First-principles data

Calculations on the hafnium tin sulfide HfSnS4 (space group C2/m) (-3.6% uniaxial strain parallel to [001]) with PBE+D3(BJ) (remark: doubtful: the gap is so narrow that the bands may be crossed or inverted) yield a theoretical band gap E_g of 0.1 eV. Calculations on Ag2CuSn intermetallic (space group Fm-3m) with GGA-PBE (remark: doubtful: it includes the strain energy of another functional's geometry) yield an E_form of 0.1 eV/atom. With PET-OMAD-S (machine-learned potential), we obtain for the tin silicide SnSi3 (space group R3m) (+1% uniaxial strain parallel to [11-20]) a lowest zone-center optical phonon frequency (negative if imaginary) of 63.35 cm-1. Calculations on TaW2Mo3 intermetallic (space group Pm) (-1.5% uniaxial strain parallel to [100]) with GGA-PBEsol yield a theoretical band gap E_g of 0.0 eV. Calculations on the rubidium vanadium arsenide Rb2VAs (space group P212121) with GGA-PBE yield a unit-cell parameter a of 6.030 Å, a unit cell dimension b of 8.122 Å and a lattice parameter c of 14.18 Å. With GGA-PBEsol, we obtain for the magnesium cadmium zinc oxide Mg2CdZnO4 (space group P4/mmm) (external pressure of 6 GPa) a unit-cell parameter a of 4.352 Å, a lattice parameter c of 4.351 Å, a theoretical density of 5.852 g/cc, a mean nearest-neighbour (NN) spacing of 2.176 Å, a shortest bond length from Mg to its first coordination sphere of 2.176 Å and a longest Mg–neighbour distance in the first coordination sphere of 2.176 Å. With GGA-PBE, we obtain for the strontium bismuth tantalum oxide Sr2BiTaO6 (space group I4/m) an electron band mass of 0.60 m_e. With GGA-PBEsol, we obtain for C2SiSn (space group P3m1) a hole conductivity effective mass (directional harmonic mean) of 0.467 m_e. Calculations on the cesium silver yttrium chloride Cs2AgYCl6 (space group Fm-3m) ((001) plane strained biaxially by +1%) with GGA-PBEsol yield an E(ε) − E(0) of 0.633 meV/atom and an average in-plane stress (tensile positive) of 0.397 GPa. Calculations on B2C2CuLi (space group Imm2) with GGA-PBEsol yield a unit-cell parameter a of 2.765 Å, a lattice parameter c of 4.733 Å, a theoretical density of 3.987 g/cc, a mean nearest-neighbour (NN) spacing of 1.752 Å, a shortest bond length from B to its first coordination sphere of 1.577 Å and a longest B–neighbour distance in the first coordination sphere of 1.600 Å. Calculations on CdHgPbS5Sn2 (space group I4mm) with GGA-PBE yield an atomic volume of 24 Å3/atom. With HSE06@PBE, we obtain for the indium gallium aluminum nitride InGaAl4N6 (space group Cm) a theoretical band gap E_g of 3.7 eV. Calculations on the scandium iodide ScI3 (space group P-31m) with PBE+D3(BJ) yield a lowest zone-center optical phonon frequency (negative if imaginary) of 51.86 cm-1, an ε_∞ (isotropic average) of 5.597, a static refractive index n(0) averaged over directions of 2.366 and a refractive index difference n_e − n_o of -0.229. Calculations on the hafnium oxide HfO2 (space group P3121) (lattice parameters set to TiO2 values) with GGA-PBE yield a mean nearest-neighbour (NN) spacing of 1.950 Å and an average Hf-site bond length (4 nearest neighbors) of 1.951 Å. In experiments on Au (Fm-3m), the volume is 16.88 Å³/atom (293 K, diffraction). Calculations on Au with SevenNet-l3i5 (machine-learned potential) yield an atomic volume of 18 Å3/atom. With GGA-PBEsol, we obtain for GePb3Sn2 (space group Imm2) ((010) plane strained biaxially by +1.5%) an atomic volume of 36 Å3/atom. With WC, we obtain for a sheet of GeSe (+2.4% uniaxial strain along a shortest lattice vector, other dimensions held) a hole conductivity effective mass (directional harmonic mean) of 0.147 m_e. In experiments on FeV (Pm-3m), the ordered moment is 0.91 μB (for Fe, ordered alloy, average Fe moment). Calculations on B2 FeV with DFT-LDA yield a N(E) within ~0.2 eV of E_F of 1.508 states/eV per atom, an average electron speed at the Fermi level of 2.585 10⁵ m/s, a spin polarization ratio near the Fermi energy of 58.46 % and a largest single-site spin moment (m_max) of 0.740 μ_B. Calculations on the cobalt fluoride CoF2 (space group P42/mnm) with PW91 (remark: without LO-TO splitting) yield a highest Γ-point phonon frequency of 465 cm-1. With PBEsol+D3(BJ), we obtain for the sodium lithium telluride NaLiTe2 (space group P63/mmc) (+1.5% biaxial strain parallel to (0001), zero out-of-plane strain) (remark: doubtful) a N(E) within ~0.2 eV of E_F of 0.051 states/eV per atom. Calculations on PtS2Se2Ti (space group P3m1) with SevenNet-l3i5 (machine-learned potential) (remark: doubtful: it includes the strain energy of another functional's geometry) yield an E_form of -0.8 eV/atom. Experiment gives AuI2K5O2 (Pbam) at ambient pressure a volume of 27.84 Å³/atom (diffraction). With PET-OMat-S+D3(BJ) (machine-learned potential), we obtain for AuI2K5O2 (space group Pbam) (external pressure of 2 GPa) an atomic volume of 26 Å3/atom. Calculations on the silver nickel aluminum fluoride AgNiAlF6 (space group P321) with r²SCAN yield a largest single-site spin moment (m_max) of 1.790 μ_B. Calculations on cubic perovskite KMgF3 (space group Pm-3m) (+1.2% biaxial strain in the (001) plane) with PET-OMAD-S (machine-learned potential) yield an E(ε) − E(0) of 1.701 meV/atom and an average in-plane stress (tensile positive) of 1.736 GPa.